DFT results

Calculations on Fe3S4 (iron sulfide) (space group P63/m) with HSE12 yield a maximum spin magnetic moment on a single atom of 3.909 μB. Experimentally, Fe3S4 (Fd-3m) has an ordered moment of 3 μB (for Fe, 10 K, neutron powder diffraction).

With HSE06 hybrid DFT, we obtain for the Tl2RuCl2Br4(110) surface (space group C2/m) (11.3 Å film) a maximum spin magnetic moment on a single atom of 1.515 μB.

Calculations on ThNpO2Se2 (space group Imma) with r2SCAN meta-GGA yield a maximum spin magnetic moment on a single atom of 3.101 μB.

Calculations on SrVP2O8 (space group C2/m) with r2SCAN meta-GGA yield a maximum spin magnetic moment on a single atom of 0.861 μB.

Calculations on RbCaVCl6 (rubidium calcium vanadium chloride) (space group P312) with HLE17 yield a maximum spin magnetic moment on a single atom of 1.987 μB.

With HSEsol, we obtain for a sheet of FeNiSe4 (iron nickel selenide) (space group C2/m) (2 layers) a maximum spin magnetic moment on a single atom of 2.617 μB.

Calculations on Te replacing I in a sheet of AcFI2 (1 in 18) with r2SCAN meta-GGA (remark: doubtful) yield a maximum spin magnetic moment on a single atom of 0.688 μB.

Calculations on CaMnF6 (calcium manganese fluoride) (space group P312) with WC yield a maximum spin magnetic moment on a single atom of 2.653 μB.

With HSE12, we obtain for Mo3VTe8 (molybdenum vanadium telluride) (space group Pmm2) (remark: doubtful) a maximum spin magnetic moment on a single atom of 1.825 μB.

Calculations on CaRuO4 (calcium ruthenium oxide) (space group I41) with r2SCAN meta-GGA yield a maximum spin magnetic moment on a single atom of 0.905 μB.

With TASK, we obtain for TiHf2NbO8 (titanium hafnium niobium oxide) (space group Cmmm) a maximum spin magnetic moment on a single atom of 0.862 μB.

Calculations on a (100) film of Ir-Co-Ni compound Ir2CoNi (about 7 Å thick, with Fe for the outermost Co) with HSE06 hybrid DFT yield a maximum spin magnetic moment on a single atom of 3.541 μB.